DFT results

[SevenNet-l3i5 (machine-learned potential)] Ag3CuAl6 in P-3m1: Hill-averaged shear modulus GH = 17.03 GPa, modulus of elasticity (Hill average) = 48.03 GPa, elastic constant C11 = 104.8 GPa, elastic constant C12 = 76.65 GPa, elastic constant C13 = 76.45 GPa, elastic constant C33 = 134.9 GPa
[PET-OMat-S (machine-learned potential)] Mg2LaZn3 in P6/mmm: Hill-averaged shear modulus GH = 32.32 GPa, modulus of elasticity (Hill average) = 80.59 GPa, elastic constant C11 = 90.23 GPa, elastic constant C12 = 34.88 GPa, elastic constant C13 = 31.16 GPa, elastic constant C33 = 103.0 GPa
[SevenNet-0 (machine-learned potential)] TiVIr2O8 in Immm: Hill-averaged shear modulus GH = 67.82 GPa, modulus of elasticity (Hill average) = 185.1 GPa, νH = 0.364, longitudinal sound velocity vl (polycrystalline) = 6.378 km s⁻¹, aggregate shear-wave velocity VS = 2.947 km s⁻¹, elastic Debye temperature θD = 446.7 K
[MACE-MPA-0 (machine-learned potential)] Sc2HfCu in P4/mmm: Hill-averaged shear modulus GH = 42.48 GPa, modulus of elasticity (Hill average) = 107.4 GPa, elastic constant C11 = 140.2 GPa, elastic constant C12 = 37.14 GPa, elastic constant C13 = 53.69 GPa, elastic constant C33 = 112.5 GPa
[HSE03] KRb3Cl4F4 in Amm2: Hill-averaged shear modulus GH = 7.07 GPa, modulus of elasticity (Hill average) = 18.87 GPa, highest Γ-point phonon frequency of the simulation cell = 478.8 cm-1, mixing enthalpy with respect to I4/mmm RbClF and I4/mmm KClF = 3.479 meV/atom, νH = 0.334, longitudinal sound velocity vl (polycrystalline) = 3.167 km s⁻¹
[PET-OMat-S (machine-learned potential)] Ta2Nb2MoP5 in P-6m2: Hill-averaged shear modulus GH = 122.4 GPa, modulus of elasticity (Hill average) = 303.4 GPa, elastic constant C11 = 280.6 GPa, elastic constant C12 = 115.0 GPa, elastic constant C13 = 139.0 GPa, elastic constant C33 = 445.3 GPa
[MACE-MPA-0 (machine-learned potential)] MgPtPdSn in Pmmm: Hill-averaged shear modulus GH = 26.53 GPa, modulus of elasticity (Hill average) = 73.51 GPa, νH = 0.385, longitudinal sound velocity vl (polycrystalline) = 3.635 km s⁻¹, aggregate shear-wave velocity VS = 1.570 km s⁻¹, elastic Debye temperature θD = 204.8 K
[GFN1-xTB (tight binding)] TiIr7 in Fm-3m: Hill-averaged shear modulus GH = 133.4 GPa, modulus of elasticity (Hill average) = 325.1 GPa, elastic constant C11 = 331.7 GPa, elastic constant C12 = 122.4 GPa, elastic constant C44 = 156.9 GPa, νH = 0.218
[DFT-PBEsol] NaCdSb in P63/mmc: Hill-averaged shear modulus GH = 14.26 GPa, modulus of elasticity (Hill average) = 36.13 GPa, elastic constant C11 = 85.74 GPa, elastic constant C12 = 37.65 GPa, elastic constant C13 = 16.40 GPa, elastic constant C33 = 15.27 GPa
[DFT-HSE06] LuTaN2 in P63/mmc: Hill-averaged shear modulus GH = 202.0 GPa, modulus of elasticity (Hill average) = 488.2 GPa, elastic constant C11 = 542.0 GPa, elastic constant C12 = 150.5 GPa, elastic constant C13 = 137.8 GPa, elastic constant C33 = 573.4 GPa
[PET-OMat-S (machine-learned potential)] Ti3CuN in P63/mmc: Hill-averaged shear modulus GH = 48.43 GPa, modulus of elasticity (Hill average) = 130.9 GPa, elastic constant C11 = 256.9 GPa, elastic constant C12 = 104.0 GPa, elastic constant C13 = 85.23 GPa, elastic constant C33 = 258.2 GPa
[SevenNet-0 (machine-learned potential)] Ti5VCN5 in P3m1: Hill-averaged shear modulus GH = 120.7 GPa, modulus of elasticity (Hill average) = 314.0 GPa, elastic constant C11 = 417.3 GPa, elastic constant C12 = 169.2 GPa, elastic constant C13 = 198.1 GPa, elastic constant C33 = 395.4 GPa
[PET-OMAD-S (machine-learned potential)] Hg2Zn5S4Se3 in R3m: Hill-averaged shear modulus GH = 24.47 GPa, modulus of elasticity (Hill average) = 65.03 GPa, elastic constant C11 = 92.31 GPa, elastic constant C12 = 47.06 GPa, elastic constant C13 = 42.36 GPa, elastic constant C33 = 123.7 GPa
[MACE-MPA-0 (machine-learned potential)] Ca2LaTaO6 in C2/m: Hill-averaged shear modulus GH = 50.47 GPa, modulus of elasticity (Hill average) = 133.7 GPa, νH = 0.325, longitudinal sound velocity vl (polycrystalline) = 5.879 km s⁻¹, aggregate shear-wave velocity VS = 2.995 km s⁻¹, elastic Debye temperature θD = 408.4 K
[PET-OMat-S (machine-learned potential)] Pd2CuIn in I4/mmm: Hill-averaged shear modulus GH = 46.27 GPa, modulus of elasticity (Hill average) = 124.6 GPa, elastic constant C11 = 180.6 GPa, elastic constant C12 = 102.6 GPa, elastic constant C13 = 120.2 GPa, elastic constant C33 = 171.5 GPa
[MACE-MPA-0 (machine-learned potential)] Au2CuAgIn8 in I4/mmm: Hill-averaged shear modulus GH = 16.38 GPa, modulus of elasticity (Hill average) = 44.41 GPa, highest Γ-point phonon frequency of the simulation cell = 135.5 cm-1, mixing enthalpy with respect to P4/mmm AuCuIn4 and P4/mmm AuAgIn4 = 1.065 meV/atom, νH = 0.356, longitudinal sound velocity vl (polycrystalline) = 2.943 km s⁻¹
[MACE-MPA-0 (machine-learned potential)] Ta2W2Ti in I4mm: Hill-averaged shear modulus GH = 63.13 GPa, modulus of elasticity (Hill average) = 171.0 GPa, elastic constant C11 = 328.6 GPa, elastic constant C12 = 136.4 GPa, elastic constant C13 = 138.5 GPa, elastic constant C33 = 281.9 GPa
[DFT (LDA)] BaAs in P-6m2: Hill-averaged shear modulus GH = 17.39 GPa, modulus of elasticity (Hill average) = 45.35 GPa, elastic constant C11 = 71.36 GPa, elastic constant C12 = 44.69 GPa, elastic constant C13 = 17.59 GPa, elastic constant C33 = 56.05 GPa
[PET-OMat-S (machine-learned potential)] Ag2Cu2Al7In in Fmm2: Hill-averaged shear modulus GH = 30.70 GPa, modulus of elasticity (Hill average) = 81.53 GPa, highest Γ-point phonon frequency of the simulation cell = 296.4 cm-1, mixing enthalpy with respect to P4/mmm AgCuIn4 and P4/mmm AgCuAl4 = 25.53 meV/atom, νH = 0.328, longitudinal sound velocity vl (polycrystalline) = 4.925 km s⁻¹
[PET-MAD-S 1.6 (machine-learned potential)] Ca4Mg2SbAsBi2 in Cm: Hill-averaged shear modulus GH = 24.74 GPa, modulus of elasticity (Hill average) = 60.56 GPa, νH = 0.224, longitudinal sound velocity vl (polycrystalline) = 3.860 km s⁻¹, aggregate shear-wave velocity VS = 2.302 km s⁻¹, elastic Debye temperature θD = 246.1 K
[PET-OMAD-S+D3(BJ) (machine-learned potential)] ordered Sc0.5In0.5N in I41/amd: Hill-averaged shear modulus GH = 117.4 GPa, modulus of elasticity (Hill average) = 292.5 GPa, elastic constant C11 = 325.7 GPa, elastic constant C12 = 104.7 GPa, elastic constant C13 = 130.6 GPa, elastic constant C33 = 346.0 GPa
[optB88-vdW] BiSbSeTe2 in P2/m: Hill-averaged shear modulus GH = 18.23 GPa, modulus of elasticity (Hill average) = 45.49 GPa, highest Γ-point phonon frequency of the simulation cell = 161.1 cm-1, mixing enthalpy with respect to R-3m Sb2SeTe2 and R-3m Bi2SeTe2 = 1.548 meV/atom, νH = 0.248
[PET-OMat-S (machine-learned potential)] NiLi7 in Fm-3m: Hill-averaged shear modulus GH = 7.86 GPa, modulus of elasticity (Hill average) = 21.46 GPa, elastic constant C11 = 30.01 GPa, elastic constant C12 = 24.79 GPa, elastic constant C44 = 15.75 GPa, νH = 0.365
[SevenNet-0 (machine-learned potential)] Fe3Se in Cmcm (remark: doubtful: it relaxed to a cell whose proportions differ from the given one's by over 8%): Hill-averaged shear modulus GH = 27.84 GPa, modulus of elasticity (Hill average) = 76.79 GPa, νH = 0.379, longitudinal sound velocity vl (polycrystalline) = 4.426 km s⁻¹, aggregate shear-wave velocity VS = 1.952 km s⁻¹, elastic Debye temperature θD = 272.2 K
[PET-MAD-S 1.6 (machine-learned potential)] ZrSnSe2Te2 in C2/m: Hill-averaged shear modulus GH = 11.39 GPa, modulus of elasticity (Hill average) = 28.57 GPa, νH = 0.254, longitudinal sound velocity vl (polycrystalline) = 2.467 km s⁻¹, aggregate shear-wave velocity VS = 1.416 km s⁻¹, elastic Debye temperature θD = 150.1 K
[SOGGA] BSi2As in I-42d: Hill-averaged shear modulus GH = 81.66 GPa, modulus of elasticity (Hill average) = 198.0 GPa, elastic constant C11 = 198.4 GPa, elastic constant C12 = 71.98 GPa, elastic constant C13 = 74.80 GPa, elastic constant C33 = 191.7 GPa
[DFT (LDA)] PbZnS2 in Pmn21: Hill-averaged shear modulus GH = 13.76 GPa, modulus of elasticity (Hill average) = 35.52 GPa, νH = 0.290
[PET-MAD-S 1.6 (machine-learned potential)] MgYCuGa in F-43m: Hill-averaged shear modulus GH = 24.83 GPa, modulus of elasticity (Hill average) = 65.63 GPa, elastic constant C11 = 94.92 GPa, elastic constant C12 = 44.68 GPa, elastic constant C44 = 24.63 GPa, νH = 0.322
[PET-OMAD-S (machine-learned potential)] rock-salt BaO: Hill-averaged shear modulus GH = 38.11 GPa, modulus of elasticity (Hill average) = 97.32 GPa, elastic constant C11 = 132.6 GPa, elastic constant C12 = 42.68 GPa, elastic constant C44 = 34.13 GPa, νH = 0.277; vs experiment: shear modulus = 35.37 GPa (rock salt, 298 K, adiabatic, Hill average of single-crystal constants, ultrasonic pulse), C11 = 126.1 GPa (experimental value quoted from Madelung's handbook), C12 = 50 GPa, C44 = 33.7 GPa (experimental value quoted from Madelung's handbook), Poisson's ratio = 0.297 (rock salt, 298 K, adiabatic, Hill average of single-crystal constants, ultrasonic pulse)
[DFT-r2SCAN] Ga2S2Te in I41md: Hill-averaged shear modulus GH = 22.82 GPa, modulus of elasticity (Hill average) = 54.67 GPa, elastic constant C11 = 66.54 GPa, elastic constant C12 = 12.09 GPa, elastic constant C13 = 14.85 GPa, elastic constant C33 = 55.39 GPa
[PET-OMAD-S (machine-learned potential)] BaCaAu2Ag2 in P-3m1: Hill-averaged shear modulus GH = 18.37 GPa, modulus of elasticity (Hill average) = 49.30 GPa, elastic constant C11 = 98.09 GPa, elastic constant C12 = 62.60 GPa, elastic constant C13 = 28.92 GPa, elastic constant C33 = 60.43 GPa
[rVV10] Bi2Sb2SSeTe4 in Cm: Hill-averaged shear modulus GH = 20.44 GPa, modulus of elasticity (Hill average) = 51.68 GPa, highest Γ-point phonon frequency of the simulation cell = 194.2 cm-1, mixing enthalpy with respect to Cm Sb4SSeTe4 and Cm Bi4SSeTe4 = -1.472 meV/atom, νH = 0.264